Computed values

Sn3Ag8 (#12) was studied in DFT-HSE06, where its volume equals 19.4 Å³/atom.

Within DFT-r2SCAN, Y4Co3Zn (Pmm2) (+0.5% biaxial strain in the (010) plane) (remark: doubtful: it relaxed to a cell whose proportions differ from the given one's by over 8%) is found to have a volume of 21.8 Å³/atom.

Within HISS, AlIn4N3P2 (#8) (remark: doubtful) is found to have a calculated band gap of 0.36 eV.

C4H8N10O8 (#2) was studied in rVV10 (remark: without LO-TO splitting), where its highest zone-center phonon equals 3344 cm-1.

Measurements on In2O3 (Ia-3) find an optical gap of 3.7 eV (roughly, the onset of strong absorption, above a weak onset, at an unstated temperature). Within DFT-HSE06, Rh2O3(III)-type In2O3 is found to have a calculated band gap of 2.62 eV.

PtNp (#63) was studied in DFT-HSE06, where its volume equals 23.6 Å³/atom.

Within r2SCAN+rVV10, Hf4CP (#109) is found to have a formation energy of -0.77 eV/atom.

CrAg5 (Cmmm) was studied in MACE-MPA-0 (machine-learned potential), where its lowest optical phonon at the zone centre (negative if imaginary) equals 88.76 cm⁻¹.

HfBa2GeO6 (#123) was studied in SevenNet-l3i5 (machine-learned potential) (remark: without LO-TO splitting), where its highest zone-center phonon equals 638 cm-1.

Within DFT (LDA), Cr3Ta4C7 (#146) (spins parallel) is found to have a calculated band gap of 0.00 eV.

CAsF5N2OSe2 (#14) was studied in N12 (remark: doubtful: it includes the strain energy of another functional's geometry), where its formation energy equals -1.06 eV/atom.

Experimentally, VN (Fm-3m) at ambient pressure has a volume of 8.82 Å³/atom (293 K, diffraction). δ-VN (at 8 GPa) was studied in DFT-r2SCAN, where its volume equals 8.5 Å³/atom.